DFT results

1. tetragonal ordered YZn$_{0.5}$Mg$_{0.5}$ (P4/mmm): PET-OMAD-S (machine-learned potential) ΔE$_{f}$ -0.23 eV per atom
2. Al2TeSSe (Cc): HSE06 hybrid DFT volume per atom 28.8 Å³ per atom
3. Hf2CuPd (P4mm), 1 + 1 superlattice: rSCAN volume per atom 17.3 Å³ per atom
4. orthorhombic PdAg$_{4}$ (Immm): optB86b-vdW (remark: doubtful: it includes the strain energy of another functional's geometry) ΔE$_{f}$ -0.04 eV per atom
5. trigonal U$_{2}$CuAuSn$_{2}$ (P$\bar{3}$m1), periodic 2/2 multilayer: r2SCAN meta-GGA ΔE$_{f}$ -0.24 eV per atom
6. monoclinic CoPt$_{3}$Al$_{2}$ (Cm): PET-OMat-S (machine-learned potential) elastic Debye temperature θ$_{D}$ 298.3 K
7. rhombohedral ordered Mo$_{0.5}$W$_{0.5}$B$_{2}$ (R3m), periodic 1/1 multilayer: SevenNet-l3i5 (machine-learned potential) bulk modulus B$_{0}$ 332 GPa
8. inverse Heusler Fe$_{2}$NiGa: DFT (PBEsol) cell parameter a 5.666 Å, mass density 8.765 g/cm3, nearest-neighbor distance averaged over all atoms 2.454 Å, mean Ga–neighbor distance (8 nearest neighbors) 2.454 Å; vs experiment: a = 5.796 Å (polycrystal, 298 K, X-ray diffraction)
9. orthorhombic Mg$_{3}$ZnSe$_{2}$Te$_{2}$ (Pmm2): DFT-LDA (remark: doubtful: it includes the strain energy of another functional's geometry) ΔE$_{f}$ -0.87 eV per atom
10. orthorhombic Pt$_{2}$Pd$_{2}$Ni$_{2}$AlGa (Pmmm), periodic 2/2 multilayer: PET-OMat-S (machine-learned potential) volume per atom 13.8 Å³ per atom
11. orthorhombic CoNiCuAl$_{3}$ (Pmma), periodic 2/2 multilayer: SevenNet-0 (machine-learned potential) bulk modulus B$_{0}$ 147 GPa
12. monoclinic USb$_{2}$O$_{6}$ (C2/m): vdW-DF-cx (remark: doubtful: it includes the strain energy of another functional's geometry) ΔE$_{f}$ -2.22 eV per atom
13. monoclinic RhCo$_{4}$ (C2/m): PET-OMat-S (machine-learned potential) bulk modulus B$_{0}$ 156 GPa
14. W (Im-3m): PET-OMAD-S (machine-learned potential) volume per atom 15.7 Å³ per atom; vs experiment: volume = 15.85 Å³/atom (298 K, diffraction)
15. MgZnPN3 (Cm), 1 + 1 superlattice: HSE06 hybrid DFT conduction-band effective mass 0.36 m_0
16. chalcopyrite magnesium silicon phosphide (I$\bar{4}$2d): r2SCAN+D4 conduction-band effective mass 0.35 m_0
17. rhombohedral NaLiPbGeCl$_{6}$ (R3): DFT (PBEsol) volume per atom 25.3 Å³ per atom
18. monoclinic Mo$_{2}$NiPt (P2/m), periodic 2/2 multilayer: HSE06 hybrid DFT theoretical band-gap energy 0.00 eV
19. CoInSn (P4/nbm), 2 + 2 superlattice: HSE06 hybrid DFT near-Fermi-level density of states (DOS, window half-width ≈ 0.4 eV) 0.386 states/eV per atom
20. Ba3PtPd4Au4 (P2), 2 + 2 superlattice: MS1 near-Fermi-level density of states (DOS, window half-width ≈ 0.4 eV) 0.319 states/eV per atom
21. trigonal PdCuIn$_{2}$Bi (P3m1): HSE06 hybrid DFT theoretical band-gap energy 0.00 eV
22. tetragonal Zr$_{2}$Cu$_{2}$SnSiP$_{2}$ (P$\bar{4}$m2): PET-MAD-S 1.6 (machine-learned potential) ΔE$_{f}$ -0.67 eV per atom
23. cubic Cr$_{2}$Rh (Fd$\bar{3}$m): LDA+SOC near-Fermi-level density of states (DOS, window half-width ≈ 0.4 eV) 0.929 states/eV per atom
24. Ta6WIr5 (Cmmm): SevenNet-0 (machine-learned potential) volume per atom 16.4 Å³ per atom